Calculated properties

DFT (LDA) gives TaMnO2F4 in P4/mmm (1 + 1 superlattice) an atomic volume of 14.0 Å³ per atom.

r2SCAN+D4 gives orthorhombic Ga2Se3 an atomic volume of 24.7 Å³ per atom. Experiment gives Ga2Se3 (Cc) a volume of 24.56 Å³/atom (diffraction).

rev-vdW-DF2 predicts that AgAuP2O4 in Pm, No. 6 (2:2 superlattice) has an atomic volume of 15.3 Å³ per atom.

PET-OMat-S (machine-learned potential) gives CoNiSi2 in P21/m, No. 11 (1:1 superlattice) an atomic volume of 12.0 Å³ per atom.

vdW-DF3-opt1 gives alpha-Ti in P63/mmc, No. 194 an atomic volume of 16.7 Å³ per atom. Experimentally, Ti (P63/mmc) has a volume of 17.64 Å³/atom (diffraction).

MACE-MPA-0 (machine-learned potential) predicts that NbCoGe in Pnma, No. 62 has an atomic volume of 14.3 Å³ per atom.

DFT (r2SCAN) gives Ni3Cd in P63/mmc, No. 194 an atomic volume of 12.6 Å³ per atom.

DFT (r2SCAN) predicts that TaZn2Tl in P4/mmm has an atomic volume of 17.0 Å³ per atom.